Computed values

| crystal | space group | system | method | remark | mean atomic volume [Å3/atom] | expt. |
|---|---|---|---|---|---|---|
| Zr3Si3P8 | P-6 | at 5 GPa | r²SCAN | - | 18.6 | - |
| GeSiP2 | Cm | +4.5% biaxial strain in the (010) plane | PET-OMat-S (machine-learned potential) | - | 18.4 | - |
| zinc-blende SnGe | - | - | PBEsol | - | 28.6 | - |
| perovskite KNiF3 | Pm-3m | - | PBE | - | 13.2 | - |
| Hg2SSe | Cm | - | Stillinger-Weber (force field) | - | 26.6 | - |
| In3ScO6 | R3 | - | PBE | - | 12.9 | - |
| NbMo | Cmmm | +1.5% biaxial strain in the (100) plane | PBE | - | 17.1 | - |
| Pt6GeSi2 | P-62m | - | PBEsol | - | 14.7 | - |
| RhIr3O8 | Cmmm | -1% biaxial strain in the (001) plane | MACE-MPA-0 (machine-learned potential) | - | 10.9 | - |
| face-centered cubic palladium | - | - | PBE | - | 15.2 | volume 14.71 Å³/atom (diffraction) |
| Si2GeSn | P3m1 | +1.5% biaxial strain in the (0001) plane | r²SCAN | - | 24.9 | - |
| HfOS | P-4m2 | - | LDA | doubtful: it relaxed to a cell whose proportions differ from the given one's by over 8% | 17.5 | - |
| alpha-elemental tin | Fd-3m | - | GFN1-xTB (tight binding) | - | 34.4 | volume 34.19 Å³/atom (diffraction) |
| HfTi2N3 | I4/mmm | +0.75% biaxial strain in the (001) plane | PBE | - | 10.6 | - |
| MnFeNi6 | P4/mmm | -0.75% biaxial strain in the (110) plane | MEAM (force field) | - | 11.2 | - |
| hexagonal Ge2Bi2Te5 | P-3m1 | -0.5% biaxial strain in the (0001) plane | r2SCAN+rVV10 | - | 31.0 | - |
| TeSe | P1 | P1 order with 33% unlike pairs | PBE | - | 32.2 | - |
| Cu2SSe | P3m1 | +1.5% uniaxial strain along [0001] | MACE-MPA-0 (machine-learned potential) | - | 18.8 | - |
| 4H-Ag | P63/mmc | - | PET-OMAD-S (machine-learned potential) | - | 16.6 | volume 18.04 Å³/atom (diffraction) |
| aluminium monoxycarbide (Al2CO) | P-6m2 | - | PBE | - | 10.7 | - |
| SnSi3C2Ge2 | Cmm2 | at 5 GPa | GFN1-xTB (tight binding) | - | 15.7 | - |
| γ′-Fe4C | Pm-3m | +1.5% uniaxial strain along [111] | SevenNet-l3i5 (machine-learned potential) | - | 10.8 | - |
| Ba2SnPbO6 | I4/mmm | - | MACE-MPA-0 (machine-learned potential) | - | 15.5 | - |
| dicesium tin hexaiodide (Cs2SnI6) | Fm-3m | -1% uniaxial strain along [001] | r²SCAN | - | 46.0 | unstrained Cs2SnI6 (Fm-3m): volume 43.67 Å³/atom (293 K, diffraction) |
| SnPbSSe | Pm | - | rev-vdW-DF2 | - | 26.8 | - |
| B2 AlPt | Pm-3m | - | PBE | - | 14.7 | - |
| GaB5N6 | P-62m | -2.4% biaxial strain in the (11-20) plane | SevenNet-0+D3(BJ) (machine-learned potential) | - | 9.9 | - |
| Pb2SeTe | P3m1 | - | RPBE | - | 43.3 | - |
| BiGa2N3 | P3m1 | - | LDA | - | 13.8 | - |
| body-centered cubic molybdenum | - | - | r²SCAN | - | 15.7 | volume 15.59 Å³/atom (diffraction) |
| Ca3Ag3SbPAs | P-6 | +1% biaxial strain in the (0001) plane | SevenNet-0 (machine-learned potential) | - | 22.6 | - |
| Si2CO6 | C2 | - | PBEsol | - | 10.3 | - |